DFT results

Task: estimate the HSE06 result for Tl₃La₂NdTe₆ [C2/m] (remark: 4f levels left out).
Answer: calculated lowest direct bandgap 2.02 eV

Q: What does HSE06 give for BaPb3O4 [P-62c]?
A: The calculated lowest direct bandgap is 2.92 eV, the calculated band gap with SOC is 2.85 eV and the calculated smallest direct gap including spin–orbit coupling (SOC) is 2.85 eV.

Task: estimate the HSE06 result for Pm₂NpN₄ [Pbam] (remark: 4f levels left out).
Answer: calculated lowest direct bandgap 2.51 eV

Task: estimate the HSE06 result for BaGaWO5 [C2/c].
Answer: calculated lowest direct bandgap 1.48 eV

Q: What does HSE06 give for Zr₂ON₂ [P1]?
A: The calculated lowest direct bandgap is 2.88 eV and the calculated band gap with SOC is 2.74 eV.

Task: estimate the HSE06 result for Sr₂Pb₃O₈ [C2/m].
Answer: calculated lowest direct bandgap 2.64 eV, calculated band gap with SOC 2.45 eV and calculated smallest direct gap including spin–orbit coupling (SOC) 2.65 eV

Q: What does HSE06 give for YCuTe2 [P-421m]?
A: The calculated lowest direct bandgap is 1.41 eV, the calculated band gap with SOC is 1.13 eV and the calculated smallest direct gap including spin–orbit coupling (SOC) is 1.13 eV.
In experiments on YCuTe2 (low-temperature trigonal, P-3m1), the band gap is 0.6 eV (ceramic).

Task: estimate the r2SCAN result for NaBi₅Ta₄O₁₈ [Cm].
Answer: calculated lowest direct bandgap 3.53 eV and calculated band gap with SOC 3.08 eV